Calculated properties

Compound & Symmetry & System & Theory & Result & experiment \\
\hline
NbPtS2Se2 & P-3m1 & - & rVV10 & energy of formation -0.69 eV/atom & - \\
half-Heusler PdSbSc & F-43m & - & r2SCAN & calculated smallest direct gap 1.256 eV & - \\
Ag3Au & I4/mmm & (001) plane strained biaxially by -3%, remaining dimensions unchanged & MACE-MPA-0 (machine-learned potential) & lowest optical phonon at the zone centre (negative if imaginary) 96.62 cm⁻¹ & - \\
GeSeSn2Te2 & C2 & - & HISS+SOC & calculated smallest direct gap 0.421 eV & - \\
Ag2InTi & F-43m & - & WC & calculated band gap 0.00 eV & - \\
Cd2S4Th & Cmmm & - & PBEsol & volume 23.4 Å³/atom & - \\
ordered Si0.5Ge0.5 & P4_322 & uniaxial [001] strain of -1.2% & GFN1-xTB (tight binding) & volume 23.0 Å³/atom & - \\
AlGeTe & R-3m & - & PET-OMat-S+D3(BJ) (machine-learned potential) & volume 27.8 Å³/atom & - \\
Ti2VZn & Cmmm & - & HSE06 & density of states within about 0.4 eV of the Fermi level 0.903 states/eV per atom & - \\
Cu2S3SeSnZn & P1 & - & r2SCAN & lattice constant a 5.480 Å; lattice constant b 5.485 Å; lattice constant c 6.709 Å; density 4.902 g/cm³; mean distance to the nearest neighbour 2.335 Å & - \\
ordered AlAs0.25Sb0.75 & P3m1 & - & LDA & shear modulus (Hill average) 31.23 GPa; Young's modulus (Hill average) 79.81 GPa; elastic constant C11 105.4 GPa; elastic constant C12 40.81 GPa; elastic constant C13 30.58 GPa & - \\
B2 RuV & Pm-3m & uniaxial [111] strain of +4.5% & OFR2 & density of states within about 0.2 eV of the Fermi level 1.665 states/eV per atom; mean Fermi velocity 2.926 10⁵ m/s; energy relative to the unstrained cell 20.63 meV/atom; uniaxial stress, positive in tension 10.79 GPa & - \\
Rb2PbZn2S4 & C2/m & - & r2SCAN & static permittivity 16.6 & - \\
GaAl2N3 & P-3m1 & - & MS-PBEl & calculated smallest direct gap 4.329 eV & GaAl2N3 (alloy, P63mc): band gap = 4.87 eV (film, optical transmittance and reflectance) \\
Cu3Ru5 & P-6m2 & constrained to the Ru5Pt3 lattice & SCAN & density of states within about 0.2 eV of the Fermi level 0.757 states/eV per atom & - \\
HfTiWCu & Imm2 & - & SOGGA & volume 15.8 Å³/atom & - \\